CsNpF8 [#129]
functional: r²SCAN shifted to the HSE06 gap + spin-orbit coupling
n(0): 1.82
optical dielectric constant: 3.29
index of refraction n for 589 nm light: 1.93
Δn (long-wavelength limit): 0.014
birefringence (λ = 589 nm): 0.014
Abbe number Vd: 6.3

FeGeOTe [#19]
functional: r²SCAN shifted to the HSE06 gap
n(0): 5.21
optical dielectric constant: 27.2
index of refraction n for 589 nm light: 3.08
Δn (long-wavelength limit): 1.548
birefringence (λ = 589 nm): 0.287
energy at which direct absorption first reaches 1 per micrometre: 0.23 eV

GeO2 [P6322]
functional: r²SCAN shifted to the HSE06 gap
n(0): 1.55
optical dielectric constant: 2.39
index of refraction n for 589 nm light: 1.56
Δn (long-wavelength limit): 0.008
birefringence (λ = 589 nm): 0.009
Abbe number Vd: 50
lab value: GeO2 (P42/mnm): electronic permittivity 4.4 (along c); GeO2 (amorphous): refractive index 1.607 (at 589 nm); GeO2 (hexagonal, P3121): size of the birefringence 0.04

Ca2Ag3USe6 [#12]
functional: r²SCAN+rVV10 shifted to the HSE06 gap
n(0): 2.90
optical dielectric constant: 8.43
index of refraction n for 589 nm light: 3.29
Δn (long-wavelength limit): 0.025
birefringence (λ = 589 nm): 0.308
energy at which direct absorption first reaches 1 per micrometre: 1.62 eV

Rb3Cd2Cl7 [#139]
functional: r²SCAN+rVV10 shifted to the HSE06 gap
n(0): 1.70
optical dielectric constant: 2.89
index of refraction n for 589 nm light: 1.73
Δn (long-wavelength limit): 0.003
birefringence (λ = 589 nm): 0.004
Abbe number Vd: 36

KIn2PuI6 [#146]
functional: r²SCAN+rVV10 shifted to the HSE06 gap
n(0): 2.06
optical dielectric constant: 4.23
index of refraction n for 589 nm light: 2.21
Δn (long-wavelength limit): 0.045
birefringence (λ = 589 nm): 0.119
energy at which direct absorption first reaches 1 per micrometre: 2.18 eV

Cs4Re6(CN)4S9 [#2]
functional: r²SCAN+rVV10 shifted to the HSE06 gap
n(0): 2.40
optical dielectric constant: 5.74
index of refraction n for 589 nm light: 2.68
Δn (long-wavelength limit): 0.158
birefringence (λ = 589 nm): 0.490
energy at which direct absorption first reaches 1 per micrometre: 2.32 eV

Bi2CuFeO6 [#146]
functional: r²SCAN+U shifted to the HSE06 gap
n(0): 3.01
optical dielectric constant: 9.07
index of refraction n for 589 nm light: 3.27
Δn (long-wavelength limit): 0.101
birefringence (λ = 589 nm): 0.040
energy at which direct absorption first reaches 1 per micrometre: 1.72 eV

NaLiPu2S4 [#63]
functional: r²SCAN shifted to the HSE06 gap
n(0): 2.36
optical dielectric constant: 5.55
index of refraction n for 589 nm light: 2.80
Δn (long-wavelength limit): 0.202
birefringence (λ = 589 nm): 0.762
energy at which direct absorption first reaches 1 per micrometre: 2.16 eV

BaGdAgSe3 [#63]
functional: r²SCAN+rVV10 shifted to the HSE06 gap
n(0): 2.58
optical dielectric constant: 6.67
index of refraction n for 589 nm light: 2.80
Δn (long-wavelength limit): 0.060
birefringence (λ = 589 nm): 0.089
energy at which direct absorption first reaches 1 per micrometre: 2.52 eV

PrNpO4 [#166]
functional: r²SCAN shifted to the HSE06 gap
n(0): 2.26
optical dielectric constant: 5.12
index of refraction n for 589 nm light: 2.39
Δn (long-wavelength limit): 0.047
birefringence (λ = 589 nm): 0.091
energy at which direct absorption first reaches 1 per micrometre: 2.62 eV

CoSc7Cl12 [#148]
functional: r²SCAN shifted to the HSE06 gap
n(0): 2.75
optical dielectric constant: 7.54
index of refraction n for 589 nm light: 1.98
Δn (long-wavelength limit): 0.701
birefringence (λ = 589 nm): 0.116
energy at which direct absorption first reaches 1 per micrometre: 0.68 eV